Calculated properties

G0W0 from PBE gives Rh2S3 (Pbcn) (on the r2SCAN structure) a calculated minimum direct band gap of 0.64 eV. Experimentally, it has a band gap of 0.8 eV (300 K, thermal activation). G0W0 from PBE predicts that sulvanite-type copper niobium selenide (on the r2SCAN structure) has a calculated minimum direct band gap of 2.81 eV. As measured, it has a smallest direct gap of 2.45 eV (powder, optical absorption).